formula	symmetry	case	theory	theoretical smallest direct gap [eV]	lab value
Ba3Gd2P4S16	Pbcn	on the r2SCAN structure	PBE0	4.16	-
tetragonal CsPb2Br5	I4/mcm	structure from r2SCAN with the rVV10 vdW correction	LC-ωPBE	8.77	-
β-dimagnesium silicide	-	r2SCAN-optimized structure	G0W0@HSE06	2.69	smallest direct gap = 2.17 eV (roughly, at 77 K, by reflectivity)
M'-type yttrium orthotantalate	-	-	HSEsol	6.14	YTaO4 (C2/c): band gap = 5.0 eV (transmittance)
orthorhombic F2 S3 Sn1 Sr2	Pnma	r2SCAN-optimized structure	HSE06	3.21	-
LBO (LiB3O5)	Pna21	on the r2SCAN structure	HSE06	8.35	band gap = 7.75 eV (298 K, direct)
kagome-staircase nickel orthovanadate	-	-	B3LYP	4.20	band gap = 2.35 eV (Kagome staircase, commensurate antiferromagnetic state, single crystal, 1.6 K, optical absorption)
orthorhombic perovskite lanthanum scandium oxide	-	-	PBEsol	3.93	band gap = 6.0 eV (onset of optical conductivity)
Na2CdSnS4	C2	-	PBE	1.92	-
defect chalcopyrite HgIn2Te4	I-4	structure from r2SCAN with the rVV10 vdW correction	an optimally tuned hybrid with spin-orbit coupling	1.12	band gap = 0.86 eV (defect chalcopyrite (uncertain), 298 K)
Be2C	Fm-3m	-	r2SCAN0	6.16	-
tetragonal sodium tetrathioantimonate	P-421c	-	RPBE	2.00	-
monoclinic Tl2SnS3 (thallium tin sulfide)	C2/m	structure from r2SCAN with the rVV10 vdW correction	CAM-B3LYP	3.97	band gap = 1.44 eV (monoclinic)
CsGdCdSe3	Cmcm	on the r2SCAN+rVV10 structure	r2SCAN0	4.08	band gap = 2.6 eV (single crystal, (010) face)
chalcopyrite cadmium germanium diphosphide	I-42d	r2SCAN-optimized structure	LC-ωPBE	6.26	band gap = 1.8 eV
tetragonal B8 Cd12 Ge17 O58	P-4	-	LDA	2.35	-